How well do first-principles methods describe Li2ZrTeO6 (R3)?

Band gap. Calculations give 3.36 eV with TPSS, 2.84 eV with GGA-PBE, 3.04 eV with LDA, 3.74 eV with r²SCAN, 2.84 eV with GGA-PBEsol, 6.31 eV with QSGW with the vertex, 2.93 eV with PBE+rVV10L, 5.32 eV with PBE0, 4.86 eV with HSE, 4.87 eV with GW (G0W0 from PBEsol), 3.15 eV with LDA+SOC, 4.06 eV with mBJ, 4.85 eV with GW (G0W0 from PBE) and 5.91 eV with evGW0. In the lab it is 4.08 eV and 4.06 eV.

Lattice thermal conductivity at 300 K. Calculations give 7.3 W/(m K) with r²SCAN. In the lab it is 4.14 W/(m K) (thermal conductivity, in the basal plane, 295 K) and 4.86 W/(m K) (thermal conductivity, along c, 295 K).

Lattice constant c. Calculations give 13.88 Å with GGA-PBEsol, 14.02 Å with GGA-PBE and 13.89 Å with r²SCAN. Experiment gives 13.851 Å (diffraction).